{"formula": "MgY3ONSe3", "sg": "P21/m, monoclinic", "xc": "r2SCAN+rVV10", "density [g/cm³]": 5.09, "energy above competing phases [meV/atom]": 57, "cohesive energy [eV/atom]": 5.70}
{"formula": "Rb6Fe6SnSi17O48", "sg": "P1", "xc": "r2SCAN+U", "shear modulus [GPa]": 22, "Young's modulus [GPa]": 57}
{"formula": "NaMg6AlGe3O14HF", "sg": "P-1, triclinic", "xc": "HSE06 hybrid DFT", "calculated least direct gap [eV]": 4.86}
{"formula": "AlFe3Sc2(0001) surface", "sg": "P63/mmc, hexagonal", "xc": "r2SCAN meta-GGA", "surface energy [J/m²]": 2.0}
{"formula": "Sr2BeSb2", "sg": "Ibam", "xc": "r2SCAN+rVV10", "volume [Å³ per atom]": 30}
{"formula": "ReW3C4", "sg": "Pmm2, orthorhombic", "xc": "r2SCAN meta-GGA", "formation energy [eV per atom]": -0.1}
{"formula": "osmium monosilicide (OsSi)", "sg": "Pm-3m, cubic", "case": "(210)-oriented surface", "xc": "r2SCAN meta-GGA", "surface energy [J/m²]": 2.2}
{"formula": "Cd2RbCsBrCl5", "sg": "Pmc21, orthorhombic", "xc": "r2SCAN+rVV10", "net magnetic moment [μB per atom]": 0.0}
{"formula": "CsTi6O6N3", "sg": "P-31m", "xc": "r2SCAN meta-GGA", "net magnetic moment [μB per atom]": 0.0}
{"formula": "In3RhS6", "sg": "Fdd2", "xc": "rev-vdW-DF2", "volume [Å³ per atom]": 22}
{"formula": "indium monoselenide (InSe)", "sg": "P-3m1, trigonal", "xc": "r2SCAN meta-GGA", "calculated least direct gap [eV]": 0.83, "experimental value": "InSe (rhombohedral, R3m): smallest direct gap = 1.35 eV"}
{"formula": "BaAg2GeS4", "sg": "I222", "xc": "an optimally tuned hybrid (PBE-based)", "tuned share of exact exchange at short range [%]": 27.9, "spread of the Wannier function that it's tuned on [Å²]": 2.30}
{"formula": "MgCaTeSe", "sg": "P21/m, monoclinic", "xc": "r2SCAN+rVV10", "net magnetic moment [μB per atom]": 0.0}
{"formula": "Mn16ZnSr7F48", "sg": "P31m, trigonal", "case": "anion: F", "xc": "HSE06 hybrid DFT", "energy of hydrolysis to HF [eV per H₂O]": 0.38}
{"formula": "In2P3N7", "sg": "C2/c, monoclinic", "xc": "r2SCAN meta-GGA", "formation energy [eV per atom]": -0.3}
{"formula": "Ta2Te2O11", "sg": "P21/c, monoclinic", "case": "point defect v_O (q = 0), μ_O at the O-rich limit", "xc": "r2SCAN meta-GGA", "formation energy [eV]": 2.4}
{"formula": "TiB2", "sg": "I41/amd", "case": "(101) surface", "xc": "DFT (PBEsol)", "work function [eV]": 3.3, "experimental value": "TiB2 (P6/mmm): work function = 3.95 eV (Richardson constant A = 35 A/cm2/K2, thermionic emission)"}
{"formula": "LaPd3Be2", "sg": "P6/mmm", "xc": "r2SCAN meta-GGA", "shear modulus [GPa]": 61, "Young's modulus [GPa]": 157}
{"formula": "HfRaS3", "sg": "Pnma, orthorhombic", "xc": "DD-r2SCANH with spin-orbit coupling", "calculated band gap [eV]": 1.9}
{"formula": "Ag3Sb", "sg": "P63/mmc", "xc": "r2SCAN meta-GGA", "calculated band gap [eV]": 0.0, "experimental value": "Ag3Sb (phase not stated): band gap = 0 eV (metallic, no gap)"}
{"formula": "Cd2TeS", "sg": "P-4m2, tetragonal", "xc": "HSE06 hybrid DFT", "calculated band gap [eV]": 1.4}
{"formula": "DyICl2", "sg": "C2/m", "xc": "optB86b-vdW", "formation energy [eV per atom]": -2.1}
{"formula": "ε-cobalt monosilicide", "xc": "r2SCAN meta-GGA", "bulk modulus [GPa]": 247, "experimental value": "bulk modulus = 207 GPa"}
{"formula": "PbHf3B5(0001) surface", "sg": "P-6m2, hexagonal", "xc": "r2SCAN meta-GGA", "remark": "on (0001), next to Pb", "barrier to splitting gaseous H2 in r2SCAN [eV]": 1.88, "transition-state energy for splitting H2 in r2SCAN [eV]": 1.88, "energy of H2's fragments side by side in r2SCAN [eV]": 1.52}
{"formula": "CuNdGe", "sg": "I41md, tetragonal", "xc": "r2SCAN meta-GGA", "remark": "4f moments left out; the magnetic order is undecided", "net magnetic moment [μB per atom]": 0.1}
{"formula": "Sr5Ru8O28", "sg": "P-1, triclinic", "xc": "r2SCAN meta-GGA", "lead of parallel spins over the best other order [meV per magnetic atom]": -199.1}
{"formula": "Ca3N26", "sg": "P-1, triclinic", "xc": "r2SCAN meta-GGA", "formation energy [eV per atom]": -0.2}
{"formula": "CuScK2P2", "sg": "P-4m2, tetragonal", "xc": "r2SCAN+rVV10", "bulk modulus [GPa]": 39}
{"formula": "Al2Mg3Ge3As8", "sg": "I-43m, cubic", "xc": "DFT (PBEsol)", "density [g/cm³]": 4.02, "energy above competing phases [meV/atom]": 71}
{"formula": "Ti16Ge5N12", "sg": "P-6m2, hexagonal", "xc": "DFT (PBEsol)", "formation energy [eV per atom]": -1.6}
{"formula": "Zr8Ge8Sb3AsTe4", "sg": "Cmm2, orthorhombic", "xc": "r2SCAN meta-GGA", "calculated band gap [eV]": 0.0}
{"formula": "FeSi-type ruthenium monosilicide", "sg": "P213, cubic", "xc": "evGW0 from r2SCAN", "least direct gap by evGW0 [eV]": 0.60, "experimental value": "band gap = 0.31 eV (activated resistivity)"}